Computed values

When Na3AlF6 (space group P21/c) is calculated with BLYP (remark: of the electrons alone, at long wavelengths), the refractive index is 1.36 and the birefringence is 0.00168. In the lab, it shows a refractive index of 1.338 and a size of the birefringence of 0.001 (cryolite, monoclinic, at 589 nm, maximum birefringence).
When Al2ZnO4 spinel is calculated with vdW-DF3-opt2 (remark: without LO-TO splitting), the top optical phonon is 752 cm-1. Measurements on Al2ZnO4 (Fd-3m) find a highest zone-centre phonon of 758 cm⁻¹ (single crystal, Raman).
We ran vdW-DF-cx on B2 TiNi (space group Pm-3m) and found that its isotropic shear modulus is 28.1 GPa, its isotropic Young's modulus is 80.0 GPa, its isotropic Poisson's ratio is 0.424, its elastic constant C11 is 190 GPa, its elastic constant C12 is 167 GPa and its elastic constant C13 is 167 GPa. When it is measured, the Young's modulus is 83 GPa (austenite), the Poisson's ratio is 0.33 (austenite, typical value for wire), the C11 is 180 GPa (B2) and the C12 is 150 GPa (B2). When TiNi (phase not stated) is measured, the shear modulus is 27 GPa (parent (austenite) phase).
We ran r²SCAN+D3 on mixed-valence perovskite AuCsI3 and found that its lattice constant a is 8.257 Å and its lattice constant c is 12.074 Å. Measurements on it find a = 8.285, c = 12.085 Å (tetragonal distorted perovskite, single crystal, 298 K, single-crystal X-ray diffraction).
We ran PBE0 on intermetallic ZrAu2 (space group I4/mmm) and found that its volume is 18.7 Å³/atom.
When Li (space group Im-3m) is calculated with r²SCAN, the elastic constant C33 is 14.6 GPa, the elastic constant C44 is 11.7 GPa and the elastic constant C66 is 11.7 GPa. In the lab, it shows a C44 of 9.6 GPa (single crystal).
We ran r²SCAN+rVV10 on δ-WC and found that its volume is 10.4 Å³/atom. When it is measured, the volume is 10.32 Å³/atom (diffraction).
We ran B3LYP on rock salt SrTe and found that its computed band gap is 3.11 eV. Measurements on SrTe (Fm-3m) find a smallest direct gap of 3.6 eV (optical spectroscopy).
When gaspéite (NiCO3) is calculated with revPBE (remark: in its own antiferromagnetic order), the net moment is 0.00 μB/atom.
We ran B3LYP on Cr2GeC MAX phase and found that its energy of formation is 0.11 eV/atom.
We ran LDA on CsCl-type NH4Cl (space group P-43m) and found that its bulk modulus is 36 GPa. In the lab, NH4Cl (solid, Pm-3m) shows a bulk modulus of 17.8 GPa (293 K, cubic, from single-crystal elastic constants).
When double perovskite EuBa2SbO6 is calculated with revPBE, the computed band gap is 0.00 eV.
We ran r²SCAN+D4 on L21 SnZrPd2 and found that its lattice constant a is 6.576 Å. In the lab, it shows a = 6.561 Å (cubic MnCu2Al-type full Heusler, 300 K, powder XRD).
When Sr2SnSe5 (space group P21212) is calculated with r²SCAN+rVV10, the computed band gap is 1.29 eV.
When Ba4B11O20F (space group Cmc21) is calculated with RPBE (remark: it relaxed far from the starting structure), the lattice constant a is 19.312 Å, the lattice constant b is 11.065 Å and the lattice constant c is 8.865 Å. Experimentally, it has a = 18.811, b = 10.715, c = 8.603 Å (296 K, diffraction, on the paper's own axes).
We ran r²SCAN on FeB-type TiSi and found that its cohesive energy is 5.47 eV per atom.
When CeTl2P2S7 (space group P21/c) is calculated with HSE06, the lattice constant a is 9.763 Å, the lattice constant b is 6.780 Å, the lattice constant c is 21.159 Å and the cell angle β is 110.06 degrees.
We ran BEEF-vdW on cementite (Fe3C) (space group Pnma) and found that its volume is 9.6 Å³/atom. In the lab, Fe3C (Pnma) shows a volume of 9.70 Å³/atom (300 K, diffraction).
We ran rVV10 on hexagonal La2O3 (space group P-3m1) and found that its lattice constant a is 3.961 Å and its lattice constant c is 6.199 Å. When La2O3 (P-3m1) is measured, a = 3.935, c = 6.128 Å.
When ZrGeTe4 (space group Cmc21) (lattice parameters and atomic positions from r2SCAN+rVV10) is calculated with QSGW with the vertex, the computed band gap is 0.79 eV. In experiments on ZrGeTe4 (Cmc21), the optical gap is 0.5 eV (roughly, an indirect gap, at room temperature, from a Tauc plot, on bulk flakes).
We ran PBE+D3 on delafossite CoPdO2 (space group R-3m) and found that its elastic constant C33 is 540 GPa, its elastic constant C44 is 57.8 GPa and its elastic constant C66 is 98.3 GPa.
When MnNa2Ge2Se6 (space group I4/mcm) is calculated with r²SCAN+rVV10, the energy of formation is -0.74 eV/atom.
We ran RPA on L12 Pd3Fe (r2SCAN-optimized structure) and found that its energy of formation is -0.25 eV/atom. Measurements on it find a formation enthalpy of -63.99 kJ/mol (high-temperature direct synthesis calorimetry).
We ran vdW-DF2 on zinc blende CdS and found that its elastic constant C33 is 57.5 GPa, its elastic constant C44 is 22.5 GPa and its elastic constant C66 is 22.5 GPa.